Simulation summary

According to SevenNet-l3i5+D3(BJ) (machine-learned potential), cinnabar-type HgTe has a volume of 30.1 A^3/atom. Measurements on HgTe (F-43m) find a volume of 34.01 Å³/atom (diffraction). At the r²SCAN level, delta′-Ti2N (100) (4.1 Å slab) shows a work function φ of 3.36 eV. According to PET-OMat-S (machine-learned potential), TiGaSb [Fdd2] has a ΔE_f of -0.33 eV per atom. At the LDA level, TlInS2-III (11-20) (3.8 Å slab) shows an E_vac − E_CBM of 3.96 eV. At the GGA-PBEsol level, Fe incorporated on the Ir sublattice in A15 Ti3Ir (site fraction 1/8) (remark: doubtful: it includes the strain energy of another functional's geometry) shows a substitution energy of 2.13 eV. At the HSE level, a sheet of GeTiO3 [R-3] (2 layers) (remark: doubtful: the cells may differ in a second way, such as a distortion that only some of them made, so their differences needn't come from the stated change) shows a calculated bandgap of 2.07 eV. According to HSE06@PBE, ordered Ga0.5Al0.5N [Pmc2_1] has a calculated smallest valence-to-conduction band gap at the same k-point of 4.125 eV. According to GGA-PBEsol, KAlF4 [P4/mbm] has a ΔE_f of -3.38 eV per atom.